{"compound": "tetragonal CuCd2AlSe4", "space_group": "I-42m, no. 121", "method": "PBEsol", "elastic Debye temperature [K]": 226.0}
{"compound": "tetragonal MgZnGeS4", "space_group": "I-4, no. 82", "system": "uniaxially strained by -2.4% along [110]", "method": "PBEsol", "volume [Å³/atom]": 21.0}
{"compound": "tetragonal ScCuO2", "space_group": "P-42_1m, no. 113", "method": "PBEsol", "remark": "without LO-TO splitting", "top optical phonon [cm-1]": 523}
{"compound": "hexagonal SrLiBi", "space_group": "P-6m2, no. 187", "method": "rMS-RPBEl", "remark": "doubtful: it includes the strain energy of another functional's geometry", "energy of formation [eV/atom]": -0.74}
{"compound": "MgZnO2", "space_group": "Cmmm", "method": "PET-OMAD-S (machine-learned potential)", "volume [Å³/atom]": 12.4}
{"compound": "stishovite (SiO2)", "measured": "optical gap 8.75 eV (single crystal, 290 K, optical absorption threshold)", "method": "HSE06", "calculated smallest direct gap [eV]": 7.674}
{"compound": "trigonal NaTlCu2Te2", "space_group": "P-3m1, no. 164", "method": "PET-OMAD-S (machine-learned potential)", "elastic constant C44 [GPa]": 13.81, "Poisson's ratio (Hill average)": 0.276, "longitudinal speed of sound in a polycrystal [km/s]": 3.072, "transverse speed of sound in a polycrystal [km/s]": 1.708, "elastic Debye temperature [K]": 193.6}
{"compound": "triclinic Mg4Cd2Te5Se", "space_group": "P1, no. 1", "method": "revTPSS", "mean electron mass [m_e]": 0.17}